DFT results

DFT-PBE gives zinc-blende Sn0.5Ge0.5 a formation energy of 0.02 eV per atom.
DFT-r2SCAN gives a (100) slab of monoclinic ordered NiGe0.5Si0.5 (P21, No. 4) (film thickness 4.5 Å) a surface energy of 0.72 J/m².
DFT (LDA) predicts that a (001) slab of rock-salt MgO (film thickness 12.7 Å) (remark: doubtful: it includes the strain energy of another functional's geometry) has a surface energy of 1.24 J/m². In the lab, the (001) surface of MgO (Fm-3m) shows a surface energy of 1.2 J/m² (rock-salt, (001) face).
r2SCAN+D4 gives the neutral hydrogen interstitial (H_i) in tetragonal LaOI (P4/nmm, No. 129) (24-atom supercell, referenced to the pure elements) (remark: doubtful: it includes the strain energy of another functional's geometry) a formation energy of 3.13 eV.
PET-OMat-S (machine-learned potential) predicts that a (110) slab of cubic Ru2FeSi (Fm-3m, No. 225) (film thickness 6.3 Å) has a surface energy of 2.15 J/m².
DFT-PBE predicts that the (001) surface of IrCo2 (C2/c) (10.4 Å film) has a magnetic moment of 1.29 μB per atom.
optB88-vdW predicts that a (110) slab of tetragonal SiO2 (I-4, No. 82) (film thickness 18.8 Å) has a theoretical smallest direct gap of 3.908 eV. Measurements on bulk SiO2 (P42/mnm) find an optical gap of 8.75 eV (single crystal, 290 K, optical absorption threshold).
DFT-PBE predicts that a (110) slab of monoclinic MnSb4 (C2/m, No. 12) (film thickness 3.9 Å) has a work function of 4.33 eV.
DFT-PBE gives neutral antisite indium on the gallium sublattice (InGa) (site 3 of 5) in monoclinic InGa5N6 (Pm, No. 6) (24-atom supercell, referenced to the pure elements) a formation energy of 1.42 eV.
PBE0@PBE predicts that a neutral vacancy on the oxygen sublattice (VO) (site 1 of 2) in rhombohedral ordered LiTa0.5Nb0.5O3 (R3, No. 146) (supercell size: 40 atoms) has a theoretical widest gap near the Fermi level of 4.101 eV and a theoretical gap between filled and empty levels of 1.753 eV.
HSE06@PBE predicts that orthorhombic Ga3P2As (Imm2, No. 44) has a theoretical band gap of 2.08 eV.
r2SCAN+D4 predicts that a (11-20) slab of rhombohedral ordered In0.5Al0.5N (R-3m, No. 166) (film thickness 7.7 Å) has a work function of 4.40 eV.
DFT-PBEsol predicts that orthorhombic LiFeVO4 (Cmcm, No. 63) has a theoretical band gap of 0.00 eV.
DFT-PBE gives monoclinic CoNiGeSi (P21, No. 4) a formation energy of -0.33 eV per atom.
DFT-PBE predicts that a neutral vacancy on the silicon sublattice (VSi) (site 3 of 7) in rhombohedral ordered Sn0.125Si0.875 (R3m, No. 160) (supercell size: 32 atoms) has a mean outward shift of the defect site's first shell of neighbours of -0.242 Å and a largest shift of a host atom of 0.321 Å.
DFT-r2SCAN predicts that a neutral vacancy on the oxygen sublattice (VO) (site 4 of 8) in monoclinic NbWTi2O8 (Pm, No. 6) (24-atom supercell, referenced to the pure elements) has a formation energy of 5.70 eV.
DFT-PBEsol gives a (11-20) slab of rhombohedral CuZn (R-3m, No. 166) (film thickness 7.8 Å) a surface energy of 1.93 J/m².
DFT-PBE predicts that triclinic ordered Sn0.25Ge0.25Si0.5O2 (P1, No. 1) has an electron effective mass of 0.66 electron masses.
DFT-HSE06 predicts that a (11-20) slab of rhombohedral ordered Hg0.4Zn0.6S0.8Se0.2 (R3m, No. 160) (film thickness 5.9 Å) has an ionization energy of 6.50 eV.
DFT-PBE gives a 2D sheet of CdI2-type HfS2 (1L) a theoretical band gap of 1.28 eV. When bulk HfS2 (P-3m1) is measured, the band gap is 1.96 eV (indirect).
DFT (LDA) predicts that a neutral Ag vacancy in CsAgF3 (I4/mcm) (30-atom cell) has a density of states within about 0.4 eV of the Fermi level of 0.247 states/eV per atom.
HSEsol predicts that a 2D sheet of hexagonal MoSeTe (P63mc, No. 186) (2-layer-thick film) (remark: doubtful) has an electron affinity of 3.40 eV.
PET-OMat-S (machine-learned potential) gives wurtzite InAs (P63mc, No. 186) a volume of 29.7 Å³ per atom. As measured, InAs (F-43m) has a volume of 27.79 Å³/atom (diffraction).
PET-OMat-S (machine-learned potential) gives a (11-20) slab of hexagonal BaCuP (P63/mmc, No. 194) (film thickness 8.2 Å) a surface energy of 0.62 J/m².